| compound | space group | system | theory | result | expt. |
|---|---|---|---|---|---|
| CaMg8Hg3Se12 | P1 | - | HSEsol | net magnetic moment μ 0.00 μ_B/atom | - |
| orthorhombic K2PbCl4 | Pbam, no. 55 | - | r²SCAN+rVV10 | shear modulus G 9 GPa; Young's modulus of elasticity 24 GPa | - |
| CaPd2Ag | I4/mmm | (112) surface | PBEsol | WF 3.58 eV | - |
| orthorhombic Sr3P4 | Fdd2, no. 43 | - | HSE06 | computed bandgap 1.50 eV | - |
| orthorhombic CaLaZn4 | Imm2, no. 44 | - | r²SCAN+rVV10 | net magnetic moment μ 0.00 μ_B/atom | - |
| hexagonal Sc2InN | P63/mmc, no. 194 | - | r2SCAN | bulk modulus 109 GPa | - |
| trigonal PtAg5 | P-3m1, no. 164 | - | r2SCAN | ΔEf -0.02 eV/atom | - |
| tetragonal Hg4BeSe5 | I-4, no. 82 | - | r²SCAN+rVV10 | elongation of the Wulff shape 1.157; flatness of the crystal's equilibrium form 1; relative area of the most exposed facet family in the Wulff construction 56 %; weighted surface energy of the Wulff shape 0.35 J/m²; nanoparticle formation energy (size 5 nm) -0.283 eV/atom; equilibrium crystal shape (ECS) sphericity Ψ 0.92 | - |
| CaBe2Ge2-type SrPd2Sb2(112) surface | - | - | r²SCAN+rVV10 | surface formation energy 0.86 J/m² | - |
| monoclinic Cd2Zn2Te3Se | C2, no. 5 | - | r²SCANh | computed direct gap Eg^dir 1.83 eV; density ρ 5.66 g/cm3; energy relative to competing phases 27 meV atom⁻¹ | - |
| ZnV2O6 | C2/c | - | r²SCAN+U | bulk modulus 65 GPa | ZnV2O6 (monoclinic ambient phase, C2/m): bulk modulus 129 GPa (300 K, high-pressure synchrotron powder XRD) |
| DyNiSi2 | Cmcm | (110) surface, no spin | r2SCAN | WF 3.30 eV | - |